DFT results

According to rVV10, CH4N2Se [P-421m] has a calculated smallest direct gap of 3.284 eV. At the DFT-LDA level, monoclinic Hf2 S3 Se3 Zr1 [Cm, No. 8] shows a calculated band gap of 0.4 eV. At the HSE06 hybrid DFT level, Ba4Sr3MgGe4 [Pm] shows a calculated band gap of 0.5 eV. At the PET-OMAD-S (machine-learned potential) level, tetragonal B4 Bi1 P3 [I-42m, No. 121] shows a volume of 13 Å³/atom. According to SevenNet-l3i5 (machine-learned potential), cubic Bi1 Rh1 Se1 [P213, No. 198] (under 6 GPa) has a volume of 21 Å³/atom. Experimentally, K2TaCl6 (Fm-3m) has a formation enthalpy of -1684 kJ/mol (powder, 298.15 K, National Bureau of Standards evaluation of thermochemical measurements). According to DFT (PBEsol), K2TaCl6 [Fm-3m] has a formation energy of -1.7 eV/atom. According to r2SCAN meta-GGA, monoclinic Ca1 O4 [C2/c, No. 15] has a formation energy of -1.1 eV/atom. At the DD-RSH-CAM level, cubic Cl6 Cs2 Th1 [Fm-3m, No. 225] shows a calculated smallest direct gap of 8.651 eV. According to DFT-LDA, tetragonal Cr1 Ni6 Sn1 [P4/mmm, No. 123] (remark: doubtful: it includes the strain energy of another functional's geometry) has a formation energy of -0.1 eV/atom. According to rVV10, triclinic C4H8N3O4As [P1, No. 1] has a formation energy of -0.5 eV/atom. At the r2SCAN+D3(BJ) level, Hf2TiS6 [R-3] (at 2 GPa) shows an onset of strong absorption (10 per μm) of 1.536 eV, a reflectance at 589 nm of 40.00 %, a refractive index at 589 nm of 3.905, an extinction coefficient at 589 nm of 1.405, a refractive index at 193 nm of 2.055 and an extinction coefficient at 193 nm of 1.550. According to HSE12, triclinic C4H5N3O2 [P1, No. 1] (under 1 GPa) has a calculated smallest direct gap of 3.425 eV. At the r2SCAN meta-GGA level, body-centered cubic V shows a density of states within about 0.2 eV of the Fermi level of 1.695 states/eV per atom and a mean Fermi velocity of 4.110 10⁵ m/s. According to r2SCAN+D3(BJ)-ATM, cubic Ga7 Ti1 [Fm-3m, No. 225] has a volume of 16 Å³/atom. As measured, unstrained Fe3Al (Fm-3m) has a band gap of 0 eV (metallic, no gap). According to PBEsol+SOC, D03-ordered Fe3Al (+1.5% strain along [110], no Poisson relaxation) has a calculated band gap of 0.0 eV. According to HSE06 hybrid DFT, IrMoO5 [Pmma] (remark: doubtful: it includes the strain energy of another functional's geometry) has a formation energy of -1.2 eV/atom. At the DFT (PBEsol) level, tetragonal Al3 In2 N7 Sc2 [I4/mmm, No. 139] shows an electron effective mass of 0.28 m_e. At the PET-OMAD-S (machine-learned potential) level, monoclinic As2 Ta1 [C2/m, No. 12] (ε_[010] = -1.5%, uniaxial) shows a volume of 18 Å³/atom. According to B1WC, PbTi3O7 [P21/m] (-3% uniaxial strain along [010]) has a calculated band gap of 3.2 eV. According to MACE-MPA-0 (machine-learned potential), orthorhombic Ag2 Cu3 Zn1 [Cmmm, No. 65] (remark: doubtful: it relaxed to a cell whose proportions differ from the given one's by over 8%) has a lowest optical phonon at the zone centre (negative if imaginary) of 60.06 cm⁻¹. At the HSE06 hybrid DFT level, tetragonal Br4 Cs2 H2 S1 [I4/mmm, No. 139] (remark: doubtful: two programs disagree under PBEsol) shows a hole mass (harmonic mean over directions) of 2.971 m_e. At the PBEsol+DMFT level, hexagonal Pd1 Y8 [P-62m, No. 189] ((0001) biaxial strain, ε = -2.4%) shows a largest lasting moment of a d shell in the paramagnet of 0.016 μB, a largest instantaneous moment of a d shell of 0.753 μB and a mass enhancement of the quasiparticles of 1.000. According to r2SCAN meta-GGA, triclinic Ag1 Br1 Cl3 Ga1 [P1, No. 1] has an elastic Debye temperature of 97.72 K. As measured, unstrained CuSbS2 (orthorhombic chalcostibite, Pnma) has a smallest direct gap of 1.41 eV (powder, UV-VIS-NIR diffuse reflectance). According to HSE06 hybrid DFT, chalcostibite CuSbS2 (ε_[010] = -1.2%, uniaxial) has a calculated smallest direct gap of 1.826 eV, an energy relative to the unstrained cell of 0.851 meV/atom and a uniaxial stress, positive in tension of -0.983 GPa. According to DFT (PBEsol), CdMoN2 [P63mc] (-1.5% uniaxial strain along [0001]) has a density of states within about 0.2 eV of the Fermi level of 0.136 states/eV per atom, an energy relative to the unstrained cell of 3.907 meV/atom and a uniaxial stress, positive in tension of -6.323 GPa. According to HSE06 hybrid DFT, NaNbO2 [P-6m2] has a calculated band gap of 2.2 eV. According to HSE06 hybrid DFT, tetragonal Al8 Cu1 [I4/mmm, No. 139] (remark: without LO-TO splitting) has a highest zone-center phonon of 315 cm-1. According to r2SCAN meta-GGA, tetragonal Cu3 Pt1 [P4/nmm, No. 129] ((001) biaxial strain, ε = +2.4%) has a density of states within about 0.2 eV of the Fermi level of 0.438 states/eV per atom and a mean in-plane stress, positive in tension of 1.238 GPa. According to AM05, tetragonal Nb3 Zn2 [I4/mmm, No. 139] (lattice parameters set to Nb3Au2 values) has a density of states within about 0.2 eV of the Fermi level of 0.841 states/eV per atom. At the TM level, rhombohedral Cr1 Cu1 Te2 [R-3m, No. 166] (under 6 GPa) shows a magnetic moment of 0.6 μB/atom. According to B1WC, MgCoAl4O8 [F-43m] has a largest spin moment on one atom of 2.634 μB. At the r2SCAN meta-GGA level, Y2Cr2C3 [C2/m] shows a lattice constant a of 10.38 Å, a lattice constant b of 3.378 Å, a lattice constant c of 5.547 Å, a density of 5.634 g/cm³, a mean distance to the nearest neighbour of 2.071 Å and a β of the conventional cell of 105.6 °.